TiRh (P4/mmm)
functional: DFT-PBEsol
volume: 14.4 Å³ per atom
lab value: volume 14.95 Å³/atom (diffraction)

monticellite (CaMgSiO4) (Pnma)
functional: B3LYP
orientation-averaged shear modulus G: 57.9 GPa
aggregate Young's modulus: 146 GPa
Poisson's ratio (polycrystalline average): 0.265
elastic constant C11: 152 GPa
elastic constant C12: 72.8 GPa
elastic constant C13: 55.8 GPa
lab value: shear modulus 55.2 GPa (monticellite (olivine), single crystal, 298 K, isotropic average)

hexagonal lanthanum sesquioxide
functional: revTPSS
volume: 16.3 Å³ per atom
lab value: La2O3 (Ia-3): volume 18.62 Å³/atom (diffraction)

Tl2Hg3Te4 (C2/c), at the r2SCAN+rVV10 geometry
functional: an optimally tuned hybrid with spin-orbit coupling
theoretical band gap Eg: 1.13 eV
lab value: optical gap 0.9 eV (at an unstated temperature)

ferroelectric strontium bismuth niobium oxide
functional: optB88-vdW
cell length a: 25.016 Å
lattice parameter b: 5.584 Å
unit cell dimension c: 5.592 Å
lab value: a = 25, b = 5.506, c = 5.506 Å (diffraction, on the paper's own axes)

cobalt titanium trioxide (CoTiO3) (R-3)
functional: AM05
cell length a: 4.985 Å
unit cell dimension c: 13.831 Å
lab value: a = 5.066, c = 13.918 Å (ilmenite type, 298 K, X-ray diffraction)

NaCl-type cerium monosulfide
functional: DFT-PBE
E_f: -2.05 eV per atom
lab value: formation enthalpy -459.4 kJ/mol, or -2.381 eV/atom (298 K)

CsCeCdSe3 (Cmcm)
functional: optB86b-vdW
magnetization M: 0.17 μB/atom